Computed values

Task: estimate the r²SCAN+U result for orthorhombic MgZnMoO₄ (Imma, no. 74) (remark: has imaginary modes; without LO-TO splitting).
Answer: highest phonon wavenumber at q = 0 (without LO–TO splitting) 694 cm^-1

Q: What does r²SCAN give for monoclinic LiBa₂Fe₂N₃ (C2/c, no. 15) (remark: without LO-TO splitting)?
A: The highest phonon wavenumber at q = 0 (without LO–TO splitting) is 616 cm^-1.

Q: What does r²SCAN+rVV10 give for Sr6Te3Se2S (C2/m) (remark: without LO-TO splitting)?
A: The highest phonon wavenumber at q = 0 (without LO–TO splitting) is 192 cm^-1.

Q: What does r²SCAN give for monoclinic ordered Sn₀.₅Si₀.₅F₃ (C2/c, no. 15) (remark: without LO-TO splitting)?
A: The highest phonon wavenumber at q = 0 (without LO–TO splitting) is 792 cm^-1.

Task: estimate the r²SCAN result for monoclinic Bi₂Mo₃O₁₂ (C2/c, no. 15) (remark: without LO-TO splitting).
Answer: highest phonon wavenumber at q = 0 (without LO–TO splitting) 936 cm^-1

Task: estimate the r²SCAN result for Rb2Co3S4 (Ibam) (remark: without LO-TO splitting).
Answer: highest phonon wavenumber at q = 0 (without LO–TO splitting) 341 cm^-1

Task: estimate the r²SCAN+rVV10 result for hexagonal TaS₂ (P6₃/mmc, no. 194) (remark: has imaginary modes; without LO-TO splitting).
Answer: highest phonon wavenumber at q = 0 (without LO–TO splitting) 397 cm^-1
In experiments on TaS2 (P63/mmc), the highest zone-centre phonon is 404 cm⁻¹ (2H, single crystal, 300 K, Raman spectroscopy).

Q: What does r²SCAN give for monoclinic Ba₂Ta₆O₁₅(TeO₃)₂ (C2/m, no. 12) (remark: without LO-TO splitting)?
A: The highest phonon wavenumber at q = 0 (without LO–TO splitting) is 986 cm^-1.

Task: estimate the r²SCAN result for rhombohedral SrGa₂Sb₂O₇ (R32, no. 155) (remark: without LO-TO splitting).
Answer: highest phonon wavenumber at q = 0 (without LO–TO splitting) 889 cm^-1

Q: What does r²SCAN give for beta-MoGe₂ (remark: without LO-TO splitting)?
A: The highest phonon wavenumber at q = 0 (without LO–TO splitting) is 266 cm^-1.

Q: What does r²SCAN give for orthorhombic Ga₂GeO₅ (Pnnm, no. 58) (remark: without LO-TO splitting)?
A: The highest phonon wavenumber at q = 0 (without LO–TO splitting) is 947 cm^-1.

Q: What does r²SCAN give for hexagonal Pr₃NbO₄Cl₆ (P6₃/m, no. 176) (remark: has imaginary modes; without LO-TO splitting)?
A: The highest phonon wavenumber at q = 0 (without LO–TO splitting) is 798 cm^-1.

Q: What does r²SCAN give for KAsF6 (R-3) (remark: without LO-TO splitting)?
A: The highest phonon wavenumber at q = 0 (without LO–TO splitting) is 678 cm^-1.
When it is measured, the highest zone-centre phonon is 703 cm⁻¹ (powder, infrared absorption).

Q: What does r²SCAN give for T′-phase La₂CuO₄ (remark: without LO-TO splitting)?
A: The highest phonon wavenumber at q = 0 (without LO–TO splitting) is 493 cm^-1.
Experiment gives La2CuO4 (Cmce) a highest zone-centre phonon of 684 cm⁻¹ (10 K, infrared reflectance with Kramers-Kronig analysis).

Q: What does r²SCAN give for Sr2BiScO6 (R-3) (remark: has imaginary modes; without LO-TO splitting)?
A: The highest phonon wavenumber at q = 0 (without LO–TO splitting) is 714 cm^-1.

Task: estimate the r²SCAN result for orthorhombic BaSb₂Xe₅F₂₂ (Fmmm, no. 69) (remark: without LO-TO splitting).
Answer: highest phonon wavenumber at q = 0 (without LO–TO splitting) 652 cm^-1

Task: estimate the r²SCAN result for tetragonal BeCdSi₂P₄ (I4̄, no. 82) (remark: without LO-TO splitting).
Answer: highest phonon wavenumber at q = 0 (without LO–TO splitting) 519 cm^-1

Task: estimate the r²SCAN result for hexagonal SrAl₂P₂ (P6₃/mmc, no. 194) (remark: without LO-TO splitting).
Answer: highest phonon wavenumber at q = 0 (without LO–TO splitting) 442 cm^-1

Task: estimate the r²SCAN+rVV10 result for monoclinic BiInSeS₂ (P2₁/m, no. 11) (remark: without LO-TO splitting).
Answer: highest phonon wavenumber at q = 0 (without LO–TO splitting) 296 cm^-1

Task: estimate the r²SCAN+rVV10 result for rhombohedral ScH₂Br (R3̄m, no. 166) (remark: without LO-TO splitting).
Answer: highest phonon wavenumber at q = 0 (without LO–TO splitting) 1268 cm^-1

Q: What does r²SCAN give for Ba2CaO3 (P-3m1) (remark: without LO-TO splitting)?
A: The highest phonon wavenumber at q = 0 (without LO–TO splitting) is 445 cm^-1.

Task: estimate the r²SCAN+rVV10 result for orthorhombic Mg₃MnSe₄ (Pmn2₁, no. 31) (remark: without LO-TO splitting).
Answer: highest phonon wavenumber at q = 0 (without LO–TO splitting) 306 cm^-1

Q: What does r²SCAN give for delta-LaB₃O₆ (remark: without LO-TO splitting)?
A: The highest phonon wavenumber at q = 0 (without LO–TO splitting) is 1220 cm^-1.

Q: What does r²SCAN+rVV10 give for InAlSe3 (Cmc21) (remark: without LO-TO splitting)?
A: The highest phonon wavenumber at q = 0 (without LO–TO splitting) is 399 cm^-1.

Task: estimate the r²SCAN result for CaNb2O6 (P-31m) (remark: has imaginary modes; without LO-TO splitting).
Answer: highest phonon wavenumber at q = 0 (without LO–TO splitting) 735 cm^-1
In experiments on CaNb2O6 (Pbcn), the highest zone-centre phonon is 904 cm⁻¹ (powder, FT-Raman at room temperature).

Task: estimate the r²SCAN+U result for SrW2O6 (C2/m) (remark: without LO-TO splitting).
Answer: highest phonon wavenumber at q = 0 (without LO–TO splitting) 765 cm^-1

Q: What does PBEsol+U give for trigonal EuMg₂Bi₂ (P3̄m1, no. 164) (remark: without LO-TO splitting)?
A: The highest phonon wavenumber at q = 0 (without LO–TO splitting) is 219 cm^-1.

Task: estimate the r²SCAN result for YVO4 (I41/amd) (remark: without LO-TO splitting).
Answer: highest phonon wavenumber at q = 0 (without LO–TO splitting) 914 cm^-1
In the lab, YVO4 (I41/amd) shows a highest zone-centre phonon of 891 cm⁻¹ (powder, FT-Raman).

Task: estimate the r²SCAN+U result for tetragonal perovskite KMnF₃ (I4/mcm, no. 140) (remark: without LO-TO splitting).
Answer: highest phonon wavenumber at q = 0 (without LO–TO splitting) 507 cm^-1

Task: estimate the r²SCAN result for Cu3PtO6 (R3) (remark: without LO-TO splitting).
Answer: highest phonon wavenumber at q = 0 (without LO–TO splitting) 615 cm^-1

Q: What does r²SCAN give for tetragonal PbZr₃O₈ (I4̄2m, no. 121) (remark: without LO-TO splitting)?
A: The highest phonon wavenumber at q = 0 (without LO–TO splitting) is 685 cm^-1.

Q: What does r²SCAN+U give for tetragonal Ni(VO)₂(PO₄)₂·4H₂O (I4/m, no. 87) (remark: without LO-TO splitting)?
A: The highest phonon wavenumber at q = 0 (without LO–TO splitting) is 3525 cm^-1.